Calculated properties

SevenNet-l3i5 (machine-learned potential) run on HgPPt₅ (P4/mmm, #123), +2.4% biaxial strain in the (001) plane finished: volume = 17 Å³/atom
PBEsol run on B₃N₄Sb (Pmm2, #25) finished: density of states within about 0.2 eV of the Fermi level = 0.217 states/eV per atom
r²SCAN+rVV10 run on MnS₆Ta₃ (P6₃/mcm, #193) finished: density of states within about 0.4 eV of the Fermi level = 0.347 states/eV per atom
PBE+D3(BJ) run on Mo4S2Se3Te3 (Pm) finished: density of states within about 0.4 eV of the Fermi level = 0.367 states/eV per atom
GFN1-xTB (tight binding) run on w-BN (remark: doubtful) finished: electron effective mass = 1.34 m_e
optB88-vdW run on MoS₂Se₂Ta (P3m1, #156), +3% biaxial strain in the (0001) plane (remark: doubtful: the average over energy may be far from the value at the Fermi level itself, and can even change the other way) finished: density of states within about 0.4 eV of the Fermi level = 0.382 states/eV per atom
HSE06@PBE run on AsNbO₁₀Ta₂ (Amm2, #38), -1.5% biaxial strain in the (001) plane finished: theoretical smallest direct gap = 5.252 eV
PBEsol run on Heusler InMgNi₂ finished: density of states at the Fermi level = 0.598 states/eV per atom, mean Fermi velocity = 5.902 10⁵ m/s
HSE06+D3(BJ) run on willemite-II N₄Si₃ finished: theoretical band gap = 5.5 eV [expt.: N4Si3 (amorphous): band gap = 5.0 eV (stoichiometric)]
HSE06 run on Ge₂Sc₂Se₅ (P3̄m1, #164), on the lattice of Ge2Ga2Se5 finished: theoretical smallest direct gap = 1.129 eV
LDA run on Mo2SSe3 (P3m1), -1% biaxial strain in the (0001) plane finished: electron effective mass = 0.55 m_e
r²SCAN+D3(BJ) run on AsSbSTe2, sheet, +1.6% biaxial strain in its plane (remark: doubtful) finished: ionization potential = 5.9 eV
PBE run on Sc2CaHfO6 (R3) finished: electron effective mass = 2.33 m_e
PBE run on AsF₆K (R3̄, #148) finished: theoretical band gap = 5.0 eV
PET-OMAD-S (machine-learned potential) run on CuAu-ordered CuInS₂, +2% uniaxial strain along [100] finished: volume = 21 Å³/atom [expt.: unstrained CuInS2 (I-42d): volume = 21.22 Å³/atom (diffraction)]
PBE run on FeCo7 (Fmmm), -3% biaxial strain in the (010) plane finished: density of states within about 0.2 eV of the Fermi level = 1.098 states/eV per atom, spin polarisation near the Fermi level = -70.83 %, largest spin moment on one atom = 2.628 μB, energy relative to the unstrained cell = 17.76 meV/atom, mean in-plane stress, positive in tension = -8.828 GPa
r²SCAN+D4 run on zinc-blende MgSe (F-43m) finished: mean electronic relative permittivity = 4.241, long-wavelength refractive index (mean over directions) = 2.059, birefringence (extraordinary less ordinary index) = 0.000 [expt.: MgSe (phase not stated): refractive index = 2.42 (at 589 nm); MgSe (rock-salt, Fm-3m): electronic permittivity = 5.95]
WC run on Sr2Mn2O5 (Pbam), no spin (remark: doubtful: it includes the strain energy of another functional's geometry) finished: energy relative to the ferromagnetic start = 1026 meV per Mn atom
PBE run on Cl₃Cr₂F₃, 2D form finished: magnetic moment = 0.8 μB/atom
PBE run on Hf₂MoSi₄Zr (Pmmm, #47) finished: density = 8.048 g/cm³, mean distance to the nearest neighbour = 2.666 Å, lattice constant a = 3.759 Å, lattice constant b = 4.727 Å, lattice constant c = 7.623 Å, mean distance from the Zr site to its 4 nearest neighbours = 2.670 Å
PBEsol run on Pt5NiSi3 (Amm2), -1% biaxial strain in the (001) plane finished: theoretical band gap = 0.0 eV
PBEsol run on Cu₂KSe₄Ta (Ama2, #40), -2% biaxial strain in the (010) plane (remark: doubtful) finished: mean in-plane stress, positive in tension = -1.290 GPa
MACE-MPA-0 (machine-learned potential) run on Al₂In₂P₃Sb (Pm, #6) finished: lowest optical phonon at the zone centre (negative if imaginary) = 43.78 cm⁻¹
AM05 run on Cu₂GaInO₄ (C2/m, #12) finished: electron effective mass = 0.46 m_e
r²SCAN run on CdS₂Te₂Zn₃ (Cmm2, #35), +0.5% uniaxial strain along [001] finished: lattice constant a = 8.262 Å, lattice constant b = 8.360 Å, lattice constant c = 5.862 Å, density = 5.150 g/cm³, mean distance to the nearest neighbour = 2.471 Å, shortest distance from S to its first shell of neighbours = 2.386 Å
PBEsol run on Br₆Cu₂Mn, 2D form, on the lattice of Cu2ReBr6 finished: largest spin moment on one atom = 3.343 μB
PBE run on HfO₈Ta₂Zr (C222, #21) finished: formation energy = -3.0 eV/atom
SCAN run on CrGaGeMn₅ (Amm2, #38), +5.4% shear strain between [001] and [010] (remark: doubtful) finished: magnetic moment = 1.0 μB/atom
GFN1-xTB (tight binding) run on AlAs₃Ga₃Sb (Cm, #8) finished: shear modulus (Hill average) = 26.38 GPa, Young's modulus (Hill average) = 68.72 GPa, Poisson's ratio (Hill average) = 0.302, Vickers hardness (empirical estimate) = 3.984 GPa, longitudinal speed of sound in a polycrystal = 4.347 km/s, transverse speed of sound in a polycrystal = 2.314 km/s
PBE run on α′-NaO₅V₂, started as Pmmn (remark: doubtful: it includes the strain energy of another functional's geometry) finished: energy relative to the Cmcm structure = -19.37 meV/atom
PBE run on SrHfO3 (P4/mbm) finished: energy relative to the I4/mcm structure = 6.13 meV/atom
LDA run on Ba₂O₆TiZr (Pmm2, #25), at 3 GPa finished: theoretical smallest direct gap = 2.659 eV